First-principles data

CoPtPdNi (Pm) (+1% biaxial strain in the (001) plane, other dimensions held) was studied in DFT-PBE, where its magnetic moment equals 0.85 μB per atom.
Within WC, SrMn2O4 (C2/c) is found to have a magnetic moment of 0.00 μB per atom.
Within DFT-PBEsol, ZrVS4 (Pc) (spins ferromagnetic) is found to have a magnetic moment of 0.17 μB per atom.
perovskite RbMnF3 (Pm-3m) was studied in DFT (LDA), where its magnetic moment equals 0.00 μB per atom.
Within DFT-r2SCAN, fcc Co is found to have a magnetic moment of 1.84 μB per atom. As measured, it has a saturation moment per atom of 1.7 μB (fcc, bulk phase value).
Within DFT-PBE, ordered CeCl1.5Br1.5 (Pm) (-3.6% uniaxial strain along [010]) is found to have a magnetic moment of 0.25 μB per atom.
VC (P-6m2) (+1% biaxial strain in the (0001) plane) was studied in DFT-PBEsol, where its magnetic moment equals 0.28 μB per atom.
Within DFT (LDA), VMnZn6 (P4/mmm) (-0.8% biaxial strain in the (001) plane) is found to have a magnetic moment of 0.18 μB per atom.
Within DFT-PBE, layered perovskite Sr2RuO4 (I4/mmm) (+3% biaxial strain in the (100) plane) (remark: doubtful) is found to have a magnetic moment of 0.04 μB per atom.
Within DFT-r2SCAN, KCoNb2O7 (Pmc21) is found to have a magnetic moment of 0.00 μB per atom.
Within PBE+D3(BJ), CuCl2 (P-3m1) is found to have a magnetic moment of 0.33 μB per atom.
ErS (F-43m) (-1.5% biaxial strain in the (001) plane) was studied in DFT-PBE, where its magnetic moment equals 1.16 μB per atom.
Mn2CoCuSb2 (R3m) was studied in DFT-PBE, where its magnetic moment equals 1.33 μB per atom.
Within vdW-DF-C09, FePt2Ni (P4/mmm) is found to have a magnetic moment of 1.19 μB per atom.
WVS2Se2 (P-6m2) (+1% uniaxial strain along [1-100]) was studied in PBE+D3(BJ), where its magnetic moment equals 0.12 μB per atom.
Within PW91, FeMnB (Fmmm) is found to have a magnetic moment of 0.90 μB per atom.
SrPbRu2O6 (Imm2) was studied in DFT-PBE, where its magnetic moment equals 0.37 μB per atom.
Heusler TiCo2Sn (Fm-3m) (at 1.5 GPa) was studied in DFT-PBE, where its magnetic moment equals 0.50 μB per atom. In the lab, TiCo2Sn (Fm-3m) at ambient pressure shows a saturation moment per atom of 0.48 μB.
TaMnB2 (Amm2) was studied in DFT-PBEsol, where its magnetic moment equals 0.42 μB per atom.
Within DFT-PBEsol, Sr2RuTaO6 (P4/mmm) (+0.8% biaxial strain in the (001) plane) is found to have a magnetic moment of 0.10 μB per atom.
CrSb (P6_3/mmc) (on the lattice of CrAs) was studied in DFT-r2SCAN, where its magnetic moment equals 1.19 μB per atom.
Within DFT (LDA), rutile-type VF2 (+1% biaxial strain in the (001) plane) is found to have a magnetic moment of 1.00 μB per atom.
CrV2C2 (P4/mbm) was studied in DFT-PBE, where its magnetic moment equals 0.00 μB per atom.
Within r²SCANh, La2NiSnO6 (P21/c) (+1% biaxial strain in the (001) plane) is found to have a magnetic moment of 0.20 μB per atom.